{"formula": "WTaC", "sg": "R3m", "xc": "SevenNet-l3i5 (machine-learned potential)", "elastic constant C44 [GPa]": 51.79, "Poisson's ratio (Hill average)": 0.376, "longitudinal speed of sound in a polycrystal [km/s]": 4.341, "transverse speed of sound in a polycrystal [km/s]": 1.938, "elastic Debye temperature [K]": 273.2}
{"formula": "rock salt NaBr", "case": "at a pressure of 6 GPa", "xc": "PBEsol", "elastic constant C44 [GPa]": 9.97, "Poisson's ratio (Hill average)": 0.324, "longitudinal speed of sound in a polycrystal [km/s]": 4.307, "transverse speed of sound in a polycrystal [km/s]": 2.198, "elastic Debye temperature [K]": 263.0, "experiment": "NaBr (Fm-3m) at ambient pressure: C44 10.17 GPa (single crystal, 240 K), longitudinal speed of sound 3.284 km/s (298 K), transverse speed of sound 1.885 km/s (298 K); NaBr (NaCl structure, Fm-3m) at ambient pressure: Debye temperature 224 K (298 K, from elastic constants); NaBr (cubic, Fm-3m) at ambient pressure: Poisson's ratio 0.26 (polycrystal, 293 K)"}
{"formula": "Mg1 Se2 Zn1", "sg": "P3m1, No. 156", "xc": "PET-MAD-S 1.6+D3(BJ) (machine-learned potential)", "elastic constant C44 [GPa]": 17.25, "Poisson's ratio (Hill average)": 0.327, "longitudinal speed of sound in a polycrystal [km/s]": 4.419, "transverse speed of sound in a polycrystal [km/s]": 2.239, "elastic Debye temperature [K]": 258.6}
{"formula": "CsCl-type MgAu", "xc": "r2SCAN", "elastic constant C44 [GPa]": 56.33, "Drude plasma energy (mean over directions) [eV]": 9.001, "resistivity times mean free path, ρλ (mean over directions) [10⁻¹⁶ Ω m²]": 8.793, "Poisson's ratio (Hill average)": 0.342, "longitudinal speed of sound in a polycrystal [km/s]": 3.594, "transverse speed of sound in a polycrystal [km/s]": 1.761}
{"formula": "Pb2 Se2 Sn1 Te1", "sg": "I4/mmm, No. 139", "xc": "LDA", "elastic constant C44 [GPa]": 15.18, "Poisson's ratio (Hill average)": 0.269, "longitudinal speed of sound in a polycrystal [km/s]": 3.425, "transverse speed of sound in a polycrystal [km/s]": 1.925, "elastic Debye temperature [K]": 209.6}
{"formula": "C1 Hf1 Mo1", "sg": "P3m1, No. 156", "xc": "PET-OMat-S (machine-learned potential)", "elastic constant C44 [GPa]": 66.76, "Poisson's ratio (Hill average)": 0.317, "longitudinal speed of sound in a polycrystal [km/s]": 5.249, "transverse speed of sound in a polycrystal [km/s]": 2.719, "elastic Debye temperature [K]": 374.4}
{"formula": "NbTaRuC", "sg": "P-6m2", "xc": "PET-MAD-S 1.6 (machine-learned potential)", "elastic constant C44 [GPa]": 39.77, "Poisson's ratio (Hill average)": 0.352, "longitudinal speed of sound in a polycrystal [km/s]": 5.473, "transverse speed of sound in a polycrystal [km/s]": 2.614, "elastic Debye temperature [K]": 364.7}
{"formula": "hexagonal-diamond Ge", "sg": "P63/mmc", "xc": "PBEsol", "elastic constant C44 [GPa]": 37.84, "Poisson's ratio (Hill average)": 0.218, "Vickers hardness (empirical estimate) [GPa]": 6.893, "longitudinal speed of sound in a polycrystal [km/s]": 4.896, "transverse speed of sound in a polycrystal [km/s]": 2.939, "elastic Debye temperature [K]": 341.2, "experiment": "Ge (Fd-3m): microindentation hardness 7.8 GPa, longitudinal speed of sound 5.18 km/s (293 K), transverse speed of sound 3.26 km/s; Ge (cubic, Fd-3m): Poisson's ratio 0.278; Ge (phase not stated): Debye temperature 374 K (low-temperature value)"}
{"formula": "AlB2-type TiB2", "xc": "PET-OMAD-S (machine-learned potential)", "elastic constant C44 [GPa]": 238.2, "highest zone-centre vibration of the computed cell [cm⁻¹]": 898.8, "Poisson's ratio (Hill average)": 0.119, "longitudinal speed of sound in a polycrystal [km/s]": 11.18, "transverse speed of sound in a polycrystal [km/s]": 7.352, "elastic Debye temperature [K]": 1180, "experiment": "C44 250 GPa (hexagonal, single crystal, 298 K), Poisson's ratio 0.11 (AlB2 type), longitudinal speed of sound 11.3 km/s (ceramic, average over several tests, plate impact tests), transverse speed of sound 7.53 km/s (polycrystal, 293 K, evaluation of measured elastic moduli), Debye temperature 807 K (calorimetric, low-temperature heat capacity)"}
{"formula": "C2 Hf1 Ta1", "sg": "P4/nmm, No. 129", "xc": "MACE-MPA-0 (machine-learned potential)", "elastic constant C44 [GPa]": 208.8, "Poisson's ratio (Hill average)": 0.219, "longitudinal speed of sound in a polycrystal [km/s]": 6.867, "transverse speed of sound in a polycrystal [km/s]": 4.120, "elastic Debye temperature [K]": 596.4}
{"formula": "Ba2 Br1 Cu1 O2", "sg": "R-3m, No. 166", "xc": "PET-OMAD-S (machine-learned potential)", "elastic constant C44 [GPa]": 10.72, "Poisson's ratio (Hill average)": 0.364, "longitudinal speed of sound in a polycrystal [km/s]": 3.525, "transverse speed of sound in a polycrystal [km/s]": 1.632, "elastic Debye temperature [K]": 185.9}
{"formula": "La1 Ni2 Si2", "sg": "I4/mmm, No. 139", "xc": "PET-OMAD-S (machine-learned potential)", "elastic constant C44 [GPa]": 82.03, "Poisson's ratio (Hill average)": 0.289, "longitudinal speed of sound in a polycrystal [km/s]": 5.461, "transverse speed of sound in a polycrystal [km/s]": 2.976, "elastic Debye temperature [K]": 393.6}